First-principles data

DFT-PBEsol gives ordered Sc0.5Ga0.5N (P4/mmm, #123) a lattice constant a of 3.086 Å, a lattice constant c of 4.397 Å, a density of 5.660 g/cm³ and a mean distance to the nearest neighbour of 2.182 Å.
DFT (LDA) predicts that CoRu3 (Pmm2, #25) has a density of states within about 0.2 eV of the Fermi level of 1.094 states/eV per atom, a mean Fermi velocity of 3.463 10⁵ m/s and a largest spin moment on one atom of 0.000 μB.
DFT (LDA) gives NbTaRuO6 (C2/m, #12) (remark: doubtful) a density of states within about 0.4 eV of the Fermi level of 0.404 states/eV per atom.
DFT (LDA) gives Ti4CN3 (R-3m, #166) ((0001) biaxial strain, ε = -0.75%) a density of states within about 0.2 eV of the Fermi level of 0.351 states/eV per atom.
SevenNet-l3i5 (machine-learned potential) gives GaAg2 (P-62m, #189) a volume of 17.5 Å³/atom.
DFT (r2SCAN) predicts that Au2Th (P6/mmm, #191) (under 3 GPa) has a lattice constant a of 4.755 Å, a lattice constant c of 3.395 Å, a density of 15.64 g/cm³, a mean distance to the nearest neighbour of 2.906 Å, a shortest distance from Au to its first shell of neighbours of 2.745 Å and a longest distance from Au to its first shell of neighbours of 2.745 Å. As measured, Au2Th (P6/mmm) at ambient pressure has a = 4.74, c = 3.402 Å (diffraction).
EAM (force field) predicts that Co6MoTa (P-6m2, #187) ((0001) biaxial strain, ε = -0.75%) has an energy relative to the unstrained cell of 1.555 meV/atom and a mean in-plane stress, positive in tension of -2.805 GPa.
DFT-PBE predicts that W3Ti3SiGe2 (P-62m, #189) has a density of states at the Fermi level of 0.885 states/eV per atom.